Simulation summary

As measured, unstrained UGe2 (orthorhombic, Cmmm) has an ordered moment of 1.4 μB (for U, quoted from earlier experiment). SOGGA11 gives orthorhombic UGe2 (Cmmm) (under biaxial strain of +3% in the (100) plane) a density of states within about 0.2 eV of the Fermi level of 1.713 states/eV per atom, a spin polarisation near the Fermi level of 58.04 % and a largest spin moment on one atom of 1.537 μB. rev-vdW-DF2 predicts that trigonal TiZrPtS6 (P3m1) (under 2 GPa) has a density of states within about 0.2 eV of the Fermi level of 0.168 states/eV per atom. BLYP+D3(BJ) predicts that Mg2SnS4 (I-42m) has an elastic constant C13 of 33.90 GPa, an elastic constant C33 of 49.64 GPa, an elastic constant C44 of 28.73 GPa, a Poisson's ratio (Hill average) of 0.310, a longitudinal speed of sound in a polycrystal of 4.326 km/s and a transverse speed of sound in a polycrystal of 2.269 km/s. PBEsol+SOC gives HfNb2TiO8 (P2/m) a net moment of 0.1 μB/atom. r²SCAN gives orthorhombic ScTi2NbO7 (Cmcm) (keeping the Lu2ScNbO7 lattice) a net moment of 0.2 μB/atom. N12-SX gives trigonal InGeTe3 (P-31m) (under biaxial strain of -0.5% in the (0001) plane) a calculated band gap of 1.0 eV. LAK gives tetragonal CoPt2Pd2 (I4/mmm) (under 15 GPa) a density of states within about 0.2 eV of the Fermi level of 0.909 states/eV per atom, a spin polarisation near the Fermi level of -50.70 % and a largest spin moment on one atom of 2.306 μB. HISS gives tetragonal Ti2NiCd5 (I4/mmm) a volume of 18 Å³/atom. GGA-PBEsol gives orthorhombic Ti2TaMoCo12 (Fmm2) a lattice constant a of 8.068 Å, a lattice constant b of 10.06 Å, a lattice constant c of 8.899 Å, a density of 9.926 g/cm³, a mean distance to the nearest neighbour of 2.455 Å and a shortest distance from Ti to its first shell of neighbours of 2.508 Å. MACE-MPA-0 (machine-learned potential) gives orthorhombic Pb4Se3Te (Cmmm) a volume of 32 Å³/atom. PET-OMat-S (machine-learned potential) gives Ag4Ni4Bi (I4/mmm) a volume of 16 Å³/atom. HSE06 predicts that rhombohedral SnPAs2 (R3m) (remark: doubtful: it includes the strain energy of another functional's geometry) has an energy of formation of 0.2 eV/atom.